DFT results

At the r²SCAN level, NbPt3 (Pm-3m) shows an energy of formation of -0.56 eV/atom. According to r²SCAN, Ba2SrS3 (P-3m1) has an energy of formation of -2.43 eV/atom. According to HSE, Tl3VSe4 (I-43m) has an energy of formation of -0.61 eV/atom. According to GGA-PBEsol, CdPb2SSe2 (Cmc2_1) has an energy of formation of -0.51 eV/atom. At the SCAN+rVV10 level, CrP4 (Immm) (remark: doubtful) shows an energy of formation of 0.10 eV/atom. At the SevenNet-0 (machine-learned potential) level, Y4P3Se (I4/mmm) shows an energy of formation of -1.72 eV/atom. At the GAM level, Pt4Pd4ZnAg (C2/m) shows an energy of formation of -0.11 eV/atom. According to GGA-PBEsol, HfWSi (Fmmm) has an energy of formation of -0.48 eV/atom. At the r²SCAN+D3(BJ)-ATM level, Al4GaN5 (Immm) shows an energy of formation of -1.25 eV/atom. According to HSE, Zr8Co2NiPd (P422) has an energy of formation of -0.20 eV/atom. At the r²SCAN level, In4Al2PSb5 (P3m1) shows an energy of formation of -0.21 eV/atom. At the MS0 level, FrLuTe2 (P6_3/mmc) shows an energy of formation of -1.37 eV/atom. At the r²SCAN+rVV10 level, KTlO (R-3m) shows an energy of formation of -0.92 eV/atom. At the r²SCAN+SOC level, RuIr3 (Cmmm) shows an energy of formation of -0.03 eV/atom. According to r²SCAN, HfMnAu4 (P4/mmm) has an energy of formation of -0.45 eV/atom. According to r²SCAN, Ba2Sb (Fm-3m) has an energy of formation of -1.07 eV/atom. At the r²SCAN+D3(BJ)-ATM level, LaY2O4I (P4/mmm) shows an energy of formation of -3.49 eV/atom. According to GGA-PBEsol, Ni2Cu3 (R-3m) has an energy of formation of 0.00 eV/atom. According to LAK, MgScNi4 (F-43m) has an energy of formation of -0.29 eV/atom. According to r²SCAN, Cd2Zn2S3Se (Cmm2) has an energy of formation of -0.86 eV/atom. At the r²SCAN level, BeS (P4_2/mnm) shows an energy of formation of -1.18 eV/atom. As measured, BeS (F-43m) has a formation enthalpy of -233 kJ/mol (298 K, thermochemical tables). At the r²SCAN level, K2SO4 (I4/mmm) shows an energy of formation of -1.08 eV/atom. As measured, K2SO4 (arcanite, Pnma) has a formation enthalpy of -1437.8 kJ/mol (298 K). According to r²SCAN, TaNb3Pt (Cmmm) has an energy of formation of -0.24 eV/atom. According to PET-OMat-S (machine-learned potential), TiTa (Imma) has an energy of formation of 0.09 eV/atom.